Computed values

| compound | space group | system | theory | atomic volume [Å3/atom] | experiment |
|---|---|---|---|---|---|
| chalcopyrite CGSe | - | - | SevenNet-0 (machine-learned potential) | 22.6 | volume = 21.76 Å³/atom (293 K, diffraction) |
| L12 PtCu$_{3}$ | - | uniaxial [110] strain of -1.5% | rVV10 | 13.2 | - |
| C6N4 | P21/c | at 6 GPa | HSE06+D3 | 12.0 | - |
| KAuCdTe2 | P2/c | - | DFT (PBEsol) | 33.4 | - |
| VTaCS2 | P3m1 | - | rVV10 | 15.2 | - |
| MnAu$_{3}$Al | P2$_{1}$/m, no. 11 | - | SevenNet-0 (machine-learned potential) | 16.7 | - |
| Pt$_{3}$Ni$_{2}$ | P$\bar{1}$, no. 2 | FM state | DFT (PBEsol) | 13.3 | - |
| FeV$_{2}$S$_{4}$ | C2/m, no. 12 | - | SevenNet-l3i5 (machine-learned potential) | 14.5 | - |
| Ru$_{4}$NiAl$_{5}$ | C2/m, no. 12 | uniaxial [010] strain of +1.5% | PET-MAD-S 1.6 (machine-learned potential) | 13.1 | - |
| ordered Hf$_{0.25}$Zr$_{0.25}$Ti$_{0.5}$N | R3m, no. 160 | pressure: 3 GPa | DFT (PBEsol) | 10.4 | - |
| Ba$_{2}$Mg$_{4}$GaSn$_{3}$ | P$\bar{4}$m2, no. 115 | uniaxial [001] strain of +1% | PET-OMat-S (machine-learned potential) | 29.2 | - |
| MgCd$_{2}$Te$_{3}$ | Cm, no. 8 | ordered Cm structure | PET-OMat-S (machine-learned potential) | 35.7 | - |